DFT results

Q: What does GAM give for cubic Mn3Ir (#221)?
A: The net moment is 3.31 μB/atom.

Task: estimate the GGA-PBEsol result for trigonal Fe2CoIr6 (#162).
Answer: net moment 0.71 μB/atom

Task: estimate the HSE result for monoclinic Ba2V3O9 (#4).
Answer: net moment 0.07 μB/atom

Task: estimate the HSE result for orthorhombic MoAlO4 (#65) (at the lattice parameters of MoInO4).
Answer: net moment 0.17 μB/atom

Task: estimate the HSE result for tetragonal Ta5Fe (#123) (+2.4% biaxial strain parallel to (100)).
Answer: net moment 0.10 μB/atom

Task: estimate the LDA result for VAu2 (I4/mmm) (remark: not the ground state).
Answer: net moment 0.46 μB/atom

Task: estimate the HSE result for CoPd5 (P-62m) (+2.25% biaxial strain in the (10-10) plane) (remark: doubtful: the cells may be in different spin or electronic states, so their differences needn't come from the stated change).
Answer: net moment 0.66 μB/atom

Q: What does GGA-PBEsol give for tetragonal Cs2KMoBrF5 (#107) (biaxially strained by +3% in the (001) plane, cell otherwise fixed)?
A: The net moment is 0.30 μB/atom.

Measurements on unstrained CoPt (P4/mmm) find a net moment of 1.2 μB/atom.
Task: estimate the r²SCAN result for fct CoPt (+2.4% uniaxial deformation along [110], cell otherwise fixed).
Answer: net moment 1.23 μB/atom

Task: estimate the HSE result for MnO (Cmc21) (-3% biaxial strain in the (001) plane, other dimensions held).
Answer: net moment 0.00 μB/atom

Task: estimate the LDA result for cubic Ti3AuN (#221) (+2% biaxial strain parallel to (001)).
Answer: net moment 0.00 μB/atom

Task: estimate the vdW-DF2 result for tetragonal SrCoZn6 (#123).
Answer: net moment 0.09 μB/atom

Q: What does r²SCAN give for monoclinic VMn2 (#12) (remark: doubtful)?
A: The net moment is 1.37 μB/atom.

Task: estimate the HSE result for tetragonal V2SiO5 (#141) (under uniaxial strain of -1.5% in the [001] direction).
Answer: net moment 0.50 μB/atom

Task: estimate the PBEsol+SOC result for monoclinic MnRuP4 (#10).
Answer: net moment 0.17 μB/atom

Task: estimate the rVV10+SOC result for trigonal VTe2 (#164).
Answer: net moment 0.40 μB/atom